First-principles data

As measured, BN (hexagonal (h-BN), P63/mmc) has a smallest direct gap of 6.4 eV (film, 300 K, photocurrent spectroscopy). Within PBEsol+D3(BJ), cubic BN (F-43m, #216) (uniaxially strained by -1% along [111]) is found to have a calculated smallest direct gap of 8.648 eV.

Within r2SCANh, rhombohedral Na2CdSnCl6 (R3, #146) is found to have a calculated smallest direct gap of 4.065 eV.

Within evGW@r2SCAN, orthorhombic Rb2CuAuC4 (Pmmm, #47) (at a pressure of 0.5 GPa) is found to have a calculated smallest direct gap of 3.747 eV.

Experiment gives unstrained AgGaSe2 (I-42d) a band gap of 1.8 eV. chalcopyrite AgGaSe2 (uniaxially strained by +2.4% along [110], zero transverse strain) was studied in GW (G₀W₀@HSE06), where its calculated smallest direct gap equals 1.643 eV.